Computed values

Task: estimate the PBE+D3 result for Au$_2$BrI in Amm2, no. 38 (biaxial ε$_∥$ = +2%, (010) plane) (remark: doubtful: it includes the strain energy of another functional's geometry).
Answer: strain energy 6.782 meV/atom

Q: What does DFT-LDA give for LiAlO$_2$ in I4/mmm, no. 139 (8 GPa)?
A: The volume is 10 A^3/atom.
As measured, LiAlO2 (P41212) at ambient pressure has a volume of 10.43 Å³/atom (345 K, diffraction).

Task: estimate the GGA-PBEsol result for Zr2TiMoN4 in I-4m2 (+1% biaxial strain in the (001) plane).
Answer: DOS within ~0.2 eV of E$_F$ 0.553 states/eV per atom, strain energy 4.432 meV/atom and mean in-plane stress (negative in compression) 6.459 GPa

Task: estimate the AM05 result for LiCu$_6$Cd in P4/mmm, no. 123 (remark: doubtful: it relaxed to a cell whose proportions differ from the given one's by over 8%).
Answer: calculated band-gap energy 0.0 eV

Task: estimate the r²SCAN result for ZrS$_2$ in Pca2$_1$, no. 29.
Answer: volume 20 A^3/atom

Q: What does GGA-PBE give for an atomically thin sheet of TiSn$_2$S$_6$ (strained +2.25% along both in-plane axes)?
A: The avg. NN distance r$_{NN}$ is 2.536 Å, the thickness t measured between outermost atomic centres is 2.920 Å, the d$_{min}$(Ti–first shell) is 2.486 Å and the longest Ti bond length in the first coordination shell is 2.509 Å.

Q: What does AM05 give for Nb$_2$W$_3$C$_2$N$_3$ in Pm, no. 6?
A: The volume is 10 A^3/atom.

Task: estimate the GGA-PBEsol result for MgZnSe$_2$ in R$\bar{3}$m, no. 166 (uniaxially strained by -2% along [0001]).
Answer: volume 19 A^3/atom

Task: estimate the PBE+U result for BaLa$_2$MnO$_5$ in I4/mcm, no. 140.
Answer: E$_{form}$ -3.2 eV atom⁻¹

Q: What does LAK give for HfNbTi2O8 in P-4m2?
A: The max. atomic spin moment m$_s$ is 0.424 Bohr magnetons.

Q: What does GGA-PBE give for PbCaV$_2$O$_6$ in P4/mmm, no. 123?
A: The volume is 11 A^3/atom.

Q: What does GGA-PBEsol give for Ta$_2$NbN$_3$ in P$\bar{6}$2m, no. 189?
A: The volume is 11 A^3/atom.

Task: estimate the GGA-PBEsol result for Zr$_3$HfO$_8$ in P$\bar{4}$m2, no. 115 (biaxial ε$_∥$ = +0.75%, (001) plane).
Answer: lowest ω$_{opt}$(Γ) (< 0 if imaginary) 33.99 cm⁻¹

Q: What does GGA-PBE give for Co$_3$Ag$_3$Sn$_2$ in R3m, no. 160 (AFM stacking of FM (10$\bar{1}$0) layers)?
A: The volume is 16 A^3/atom.

Q: What does GGA-PBE give for W$_3$Re in P2/m, no. 10 (remark: without LO-TO splitting)?
A: The maximum zone-center phonon frequency (no LO-TO splitting) is 209 cm⁻¹.

Task: estimate the HSE06@PBE result for ZrO$_2$ in Pca2$_1$, no. 29.
Answer: calculated smallest direct gap 6.061 eV
When ZrO2 (monoclinic, P21/c) is measured, the smallest direct gap is 5.3 eV (electron energy loss spectroscopy).